Formula & Symmetry & System & measured & Theory & Result \\
\hline
BaPt4Cd & F-43m & - & - & DFT (PBEsol) & electronic density of states near the Fermi level (within about 0.2 eV) 0.741 states/eV per atom; isotropic shear modulus μ (Hill approximation) 48.35 GPa; isotropic Young's modulus in the Voigt–Reuss–Hill (VRH) scheme 130.8 GPa; C11 200.4 GPa; C12 121.8 GPa; C44 55.50 GPa \\
Ba$_3$PtAu$_2$Sb$_3$ & R32, #155 & - & - & DFT (PBEsol) & C33 70.72 GPa; C44 22.39 GPa; isotropic Poisson ratio (VRH) 0.302; aggregate compressional wave velocity V$_P$ 3.262 km/s; polycrystalline transverse sound velocity 1.736 km/s; θ$_D$^el 186.2 K \\
Pt$_3$TeS$_2$Se$_3$ & Cm, #8 & -1% uniaxial deformation along [010] & - & DFT (LDA) & electronic density of states near the Fermi level (within about 0.2 eV) 0.173 states/eV per atom \\
Sr2V2O7 & C2/m & - & Sr2V2O7 (P-1): band gap = 2.97 eV (powder, UV-visible absorption edge) & PBEsol0 & theoretical E$_g$ 5.6 eV \\